Crystal; Symmetry; System; experiment; Method; Remark; Result
NbWReS6; -; atomically thin sheet, +2.4% biaxial strain in its plane; -; DFT (r2SCAN); -; "harmonic mean of the directional hole effective masses 2.426 m0; E(ε) − E(0) 17.51 meV per atom; average in-plane stress (tensile positive) 3.880 N/m"
Mg2Bi; P6/mmm, hexagonal; -; -; SevenNet-0 (machine-learned potential); "doubtful: it relaxed to a cell whose proportions differ from the given one's by over 8%; without LO-TO splitting"; maximum zone-center phonon frequency (no LO-TO splitting) 196 cm^-1
MoSSe; -; atomically thin sheet, +1% biaxial strain in its plane; -; DFT (PBEsol); doubtful; harmonic mean of the directional hole effective masses 4.646 m0
Si2CGe; R3m; +1.5% uniaxial strain along [0001]; -; DFT (LDA); -; computed VBM–CBM gap 0.0 eV
CdZn3S2Se2; R3m; +2.4% biaxial strain in the (11-20) plane; -; DFT (r2SCAN); -; "lattice parameter along the a axis 4.042 Å; c lattice constant 40.23 Å; ρ 4.745 g/cc; mean NN distance 2.419 Å; minimum distance from S to its nearest neighbors 2.356 Å; distance from S to its farthest first-shell neighbor 2.530 Å"
NaGaSi2O6 clinopyroxene; -; +0.75% uniaxial strain along [100]; unstrained NaGaSi2O6 (C2/c): volume 10.42 Å³/atom (235 K, diffraction); PET-OMAD-S (machine-learned potential); -; volume per atom 11 Å³/atom
zinc telluride; P63/mmc, hexagonal; -; ZnTe (cubic, F-43m): formation enthalpy -120 kJ/mol; AM05; -; formation energy from the elements -0.1 eV per atom
alpha-gallium sesquioxide; R-3c, rhombohedral; +1% biaxial strain in the (0001) plane; "unstrained Ga2O3 (α (corundum type), R-3c): a = 4.979, c = 13.429 Å (297 K, X-ray diffraction); unstrained Ga2O3 (α (corundum), R-3c): density 6.4762 g/cm³ (297 K, X-ray density)"; DFT (PBEsol); -; "lattice parameter along the a axis 5.056 Å; c lattice constant 13.36 Å; ρ 6.316 g/cc; mean NN distance 1.942 Å; minimum distance from O to its nearest neighbors 1.942 Å; distance from O to its farthest first-shell neighbor 2.089 Å"
ScMg2TaO6; Fm-3m, cubic; -; -; MACE-MPA-0 (machine-learned potential); -; lowest zone-centre optic mode frequency (negative when imaginary) -286.6 cm^-1
AlGa4As5; R3m; -; -; GFN1-xTB (tight binding); -; lowest zone-centre optic mode frequency (negative when imaginary) 35.73 cm^-1
CuBiO2; P4mm; at 8 GPa; -; DFT (PBEsol); -; computed VBM–CBM gap 0.0 eV
Li3P; Fm-3m; -; Li3P (hexagonal Na3As-type, P63/mmc): bulk modulus 30 GPa (powder, 300 K, XRD pressure-volume data); DFT (PBEsol); -; bulk elastic modulus 46 GPa
PbSnHf2O6; P4/mmm, tetragonal; -; -; WC; -; computed lowest direct band-gap energy E_dir 1.979 eV
Zn2HfSiO6; R3; -; -; SevenNet-l3i5+D3(BJ) (machine-learned potential); -; "elastic stiffness c44 99.64 GPa; Hill-averaged Poisson ratio 0.305; polycrystalline P-wave velocity 6.982 km/s; polycrystalline shear wave velocity 3.699 km/s; Debye temperature (elastic) 569.8 K"
Sn2Si4C3Ge3; P3m1, trigonal; -; -; DFT (PBEsol); doubtful: it includes the strain energy of another functional's geometry; formation energy from the elements 0.4 eV per atom
BaCaZr2O6; P4/mmm; at 2.5 GPa; -; DFT (PBE); -; computed lowest direct band-gap energy E_dir 3.557 eV
Cu2CoZr2F14; C2/m, monoclinic; -; -; DFT (r2SCAN); -; largest local spin magnetic moment μ_spin 2.820 Bohr magnetons
Li2TaNbO6; R-3, rhombohedral; +1% uniaxial strain along [11-20], other dimensions held; -; HSE06@PBE; -; computed lowest direct band-gap energy E_dir 4.890 eV
In4N3As; P3m1; -; -; DFT (PBEsol); -; formation energy from the elements 0.1 eV per atom
monoclinic hafnium(IV) oxide; -; -; -; DFT (PBE); doubtful; mean NN distance 2.089 Å
GeSnS2Se2; -; sheet, -2.4% uniaxial strain along a shortest lattice vector; -; DFT (LDA); -; EA 5.8 eV
BiSbS3; -; atomically thin sheet; -; DFT (PBE); -; ionisation energy 6.3 eV
rhombohedral germanium(II) telluride; -; -2% biaxial strain in the (0001) plane; unstrained GeTe (R3m): optical gap 0.8 eV (crystalline, approximate absorption edge, probably Burstein-shifted above the true gap); GW (G0W0@PBE); doubtful: the gap is so narrow that the bands may be crossed or inverted; computed VBM–CBM gap 0.1 eV
SnSi5Ge6; Pm, monoclinic; -0.8% uniaxial strain along [100]; -; GFN1-xTB (tight binding); -; computed VBM–CBM gap 0.3 eV